DFT results

ordered Hf0.5Ti0.5O2 (Pmmn, No. 59)
functional: optB88-vdW
hole mass (harmonic mean over directions): 1.179 m_e

Na-Hg compound NaHg3 (Pm-3m, No. 221)
functional: PET-MAD-S 1.6 (machine-learned potential)
longitudinal speed of sound in a polycrystal: 1.732 km/s
transverse speed of sound in a polycrystal: 0.686 km/s
elastic Debye temperature: 79.43 K

Pt3NiGeSi3 (Pm, No. 6)
functional: PBEsol+SOC
calculated band gap: 0.00 eV

indium gallium phosphide In2GaP3 (Imm2, No. 44), [010] axis strained uniaxially by -1.6%
functional: PBEsol+D3
mean electron effective mass: 0.08 electron masses

quartz (SiO2) (P3221, No. 154), -1% (0001) biaxial strain
functional: WC
calculated smallest direct gap: 6.021 eV
observed: unstrained SiO2 (P42/mnm): optical gap 8.75 eV (single crystal, 290 K, optical absorption threshold)

niobium vanadium oxide NbVO5 (Pnma, No. 62)
functional: r2SCAN meta-GGA
largest spin moment on one atom: 0.000 μB

zincblende Si0.5Ge0.5
functional: Tersoff (force field)
shear modulus (Hill average): 56.96 GPa
Young's modulus (Hill average): 140.1 GPa
energy relative to the P3m1 structure: -0.41 meV/atom

Hf3MoC4 (R-3m), +2.25% biaxial strain in the (0001) plane, other dimensions held
functional: DFT (PBEsol)
density of states within about 0.2 eV of the Fermi level: 0.218 states/eV per atom
mean in-plane stress, positive in tension: 13.64 GPa

K3Cl2I (P-6m2, No. 187)
functional: SevenNet-l3i5+D3(BJ) (machine-learned potential)
volume: 34.9 Å³ per atom

Cu6SnSb (Pmm2)
functional: PET-OMAD-S (machine-learned potential)
formation energy: 0.02 eV per atom

Sn2CuO3 (Cmm2)
functional: r2SCAN+rVV10
density of states within about 0.4 eV of the Fermi level: 0.253 states/eV per atom

Co (Cmcm)
functional: DFT (PBEsol)
volume: 11.0 Å³ per atom
observed: Co (Fm-3m): volume 11.17 Å³/atom (diffraction)

SnSb2Se2Te2 (R-3m), +0.8% biaxial strain in the (0001) plane
functional: DFT-LDA
volume: 27.5 Å³ per atom

ordered MoS1.5Se0.5, 2D sheet
functional: DFT (PBE)
remark: doubtful
ionization potential: 5.57 eV

ordered WSe1.5Te0.5 (P3m1, No. 156)
functional: PBE+D3(BJ)
lattice constant a: 3.333 Å
lattice constant c: 26.05 Å
density: 9.701 g/cm³
mean distance to the nearest neighbour: 2.570 Å

GeWO5 (Pmm2)
functional: DFT (PBEsol)
calculated smallest direct gap: 0.532 eV